Calculated properties

compound, symmetry, case, functional, remark, result, experimental value
Bh-ordered CoPt, -, "(11-20) surface plane, film thickness 6.7 Å", MEAM (force field), -, surface energy 2.31 J/m2, -
Co3Ni4Cu3, P3m1, "Pd_Ni (site 3 of 4), with 25% palladium", AM05, -, density of states within about 0.4 eV of the Fermi level 0.946 states/eV per atom; spin polarisation near the Fermi level -46.42 %; net spin moment of the cell 6.551 μB; largest spin moment on one atom 1.755 μB, -
CSi3, P3m1, -, RPBE, doubtful: it includes the strain energy of another functional's geometry, formation energy 0.29 eV/atom, -
Nb2Cr2CN, P4mm, -, r2SCAN meta-GGA, -, density of states within about 0.2 eV of the Fermi level 0.405 states/eV per atom, -
Ni3Al4, C2/m, "(001) surface, 9.1 Å film", AM05, -, density of states within about 0.2 eV of the Fermi level 0.537 states/eV per atom, -
Ba2ZrSnO6, P4/mmm, "N substituting for O (next to 2 Sn), 16.7% N", r2SCAN meta-GGA, -, computed widest gap near the Fermi level 2.567 eV; computed gap between filled and empty levels 0.000 eV, "undoped BaZr0.5Sn0.5O3 (alloy, Pm-3m): band gap 4.2 eV (UV-vis diffuse reflectance at room temperature)"
HfTaC2, P4/mmm, "O_C (next to 2 Hf and 4 Ta), 1 out of 16", DFT-LDA, doubtful: it includes the strain energy of another functional's geometry, substitution energy -3.63 eV, -
Al3P2As, -, "(100) slab, ≈8-Å-thick layer, film plane {110} in the underlying cubic frame, outermost As exchanged for N", optB86b-vdW, -, ionization energy 5.41 eV, -
CdMgZn2Te4, Pm, -, PET-OMAD-S (machine-learned potential), -, volume 30.8 Å³/atom, -
ordered AgAl0.5Ga0.5Te2, I-4, "neutral Va_Al, relative to the pure elements, supercell of 32 atoms", DFT-LDA, doubtful: it includes the strain energy of another functional's geometry, formation energy 2.92 eV, -
In3P2As, I-4m2, -, DFT (PBE), -, shear modulus (Hill average) 29.53 GPa; Young's modulus (Hill average) 75.50 GPa; elastic constant C11 102.6 GPa; elastic constant C12 24.03 GPa; elastic constant C13 43.70 GPa; elastic constant C33 82.62 GPa, -
rhombohedral indium monoselenide, -, "2D sheet, 3-layer", vdW-DF-cx, -, electron affinity 4.72 eV, "InSe (layered, R3m): electron affinity 4.45 eV (few layers)"
FeNiB2, Pmn21, "(010) surface plane, film thickness 5.2 Å", DFT (PBEsol), doubtful, density of states within about 0.2 eV of the Fermi level 0.958 states/eV per atom, -
ordered SrHf0.5Ti0.5O3, I4/m, "(100) surface plane, film thickness 11.2 Å", LDA+U, doubtful: it includes the strain energy of another functional's geometry, surface energy 1.43 J/m2, -
Co3PtSi4, R3, "Zn_Co, 1 out of 12", DFT (PBEsol), -, lattice constant a 6.378 Å; lattice constant c 7.931 Å; mean distance from the doped site to its 13 nearest neighbours 2.632 Å; change in volume per atom 1.888 %, -
1H-CaAlSi, -, "(11-20) surface plane, film thickness 8.4 Å", DFT (PBE), -, work function 4.12 eV, -